Task: estimate the r²SCAN result for Cs2RbTaS2Se2 in P2.
Answer: atomic volume 38.1 Å³/atom

Task: estimate the PBEsol+SOC result for tetragonal PtNi4 in I4/mmm (opposite spins on successive (100) layers) (remark: doubtful: a label or description may not fit the structure that was computed).
Answer: magnetization M 0.00 μB/atom

Task: estimate the r²SCAN result for cubic Ti6Al2O in Fm-3m (constrained to the Ti6In2O lattice).
Answer: bulk modulus B 107 GPa

Q: What does r²SCAN give for cubic double perovskite Ba2FeMoO6 (-1.6% (110) biaxial strain)?
A: The atomic volume is 12.9 Å³/atom.
Experimentally, unstrained Ba2FeMoO6 (Fm-3m) has a volume of 13.13 Å³/atom (diffraction).

Q: What does HSE give for monoclinic Rb3NbCO8 in Cm?
A: The density is 3.481 g/cm^3, the average nearest-neighbor distance is 1.771 Å, the length of lattice vector a is 9.446 Å, the cell parameter along the b axis is 9.870 Å, the unit-cell edge length c is 6.037 Å and the conventional unit cell angle β is 124.0 degrees.

Task: estimate the HSE result for epsilon-MoO3 (+4.5% shear, axes [100] and [010]).
Answer: strong-absorption onset (α = 10 μm⁻¹) 4.284 eV, optical reflectance for 589 nm light 17.39 %, index of refraction at 589 nm 2.431, imaginary part of the refractive index at 589 nm 0.000, index of refraction at 193 nm 1.893 and imaginary part of the refractive index at 193 nm 1.751
Experiment gives unstrained MoO3 (Pnma) a refractive index of 2.3.

Q: What does r²SCAN give for tetragonal Cr2B (+1% (001) biaxial strain)?
A: The length of lattice vector a is 5.160 Å, the unit-cell edge length c is 4.213 Å, the density is 6.800 g/cm^3, the average nearest-neighbor distance is 2.164 Å, the distance from boron to the closest atom in its first coordination shell is 2.106 Å and the longest B–X distance (X = first-shell neighbor) is 2.193 Å.
When unstrained Cr2B (CuAl2 type, I4/mcm) is measured, a = 5.18, c = 4.32 Å and the density is 6.53 g/cm³ (theoretical (X-ray) density).

Task: estimate the PET-OMat-S (machine-learned potential) result for inverse Heusler Fe2CoSi (+3% (001) biaxial strain).
Answer: strain energy per atom 16.77 meV atom⁻¹ and half-trace of the in-plane stress tensor (compression negative) 7.980 GPa

Task: estimate the PET-OMat-S (machine-learned potential) result for FeAu2Ga in Fm-3m (remark: not the ground state).
Answer: bulk modulus B 116 GPa

Q: What does HISS+SOC give for tetragonal Ru2RhNiAl4 in P4mm (remark: doubtful)?
A: The DOS near EF (about ±0.2 eV) is 0.207 states/eV per atom.

Q: What does rVV10 give for monoclinic C6Br4S4 in P21/c?
A: The atomic volume is 21.4 Å³/atom.

Task: estimate the HSE06+D3 result for monoclinic C16H11BrO in P21/c (at 2 GPa).
Answer: computed bandgap 2.56 eV